Calculated properties

SrAs in P-62m by PET-OMat-S (machine-learned potential) -> volume 31.5 Å³ per atom
bismuth ruthenium oxide BiRuO₃ in R3c, rhombohedral by DFT-r2SCAN -> volume 12.1 Å³ per atom
gallium aluminum nitride GaAlN₂ in P4/mmm, tetragonal by DFT-PBEsol -> volume 8.9 Å³ per atom
Bi₃ScO₄S₂ in Amm2, orthorhombic by DFT-PBEsol -> volume 16.6 Å³ per atom
lead selenide PbSe in Cmcm, orthorhombic by rev-vdW-DF2 -> volume 28.7 Å³ per atom; vs experimental value: PbSe (Fm-3m): volume 28.45 Å³/atom (120 K, diffraction)
Ti2WSi6 in C2/m by PET-MAD-S 1.6 (machine-learned potential) -> volume 13.7 Å³ per atom
cubic GaP by PBE+D3 -> volume 20.8 Å³ per atom; vs experimental value: volume 20.24 Å³/atom (diffraction)
tin silicide SnSi₅ in Pm, monoclinic by GFN1-xTB (tight binding) -> volume 23.3 Å³ per atom
Si2N2O in Cmc21 by MACE-MPA-0 (machine-learned potential) -> volume 12.2 Å³ per atom; vs experimental value: volume 11.70 Å³/atom (diffraction)
aluminum antimonide AlSb in F4̄3m, cubic by DFT (LDA) -> volume 28.5 Å³ per atom; vs experimental value: volume 28.86 Å³/atom (diffraction)
scheelite-type TcKO₄ by DFT-PBEsol -> volume 16.8 Å³ per atom; vs experimental value: volume 16.99 Å³/atom (diffraction)
zinc telluride ZnTe in F4̄3m, cubic by SevenNet-l3i5 (machine-learned potential) -> volume 29.6 Å³ per atom; vs experimental value: volume 28.22 Å³/atom (diffraction)
platinum telluride PtTe₂ in P3̄m1, trigonal by DFT-PBE -> volume 25.7 Å³ per atom; vs experimental value: volume 24.43 Å³/atom (diffraction)
Pt3ZnS6 in Cmmm by SevenNet-0 (machine-learned potential) -> volume 18.7 Å³ per atom
indium gallium selenide InGaSe₂ in P3̄m1, trigonal by PBE+D3(BJ) -> volume 26.8 Å³ per atom
hafnium zirconium titanium oxide HfZr₂TiO₈ in I4̄, tetragonal by DFT-PBE -> volume 11.2 Å³ per atom
barium lead zinc oxide Ba₂PbZn₃O₆ in C2, monoclinic by MACE-MPA-0 (machine-learned potential) -> volume 17.2 Å³ per atom
ZnSiN₂ in P3m1, trigonal by MACE-MPA-0 (machine-learned potential) -> volume 10.9 Å³ per atom
AlGaIn₂Sb₂As₂ in Cm, monoclinic by DFT-PBEsol -> volume 28.4 Å³ per atom
AlIn3As4 in P-43m by DFT (LDA) -> volume 25.9 Å³ per atom
In2GaSb2As in Cm by DFT-PBE -> volume 31.9 Å³ per atom
gallium aluminum phosphide GaAl₂P₃ in Imm2, orthorhombic by PET-OMat-S (machine-learned potential) -> volume 20.9 Å³ per atom
NaKH₂SeS in Pm, monoclinic by DFT-PBE -> volume 23.9 Å³ per atom
silver thallium indium iodide Ag₂TlInI₄ in I422, tetragonal by PET-OMAD-S (machine-learned potential) -> volume 31.6 Å³ per atom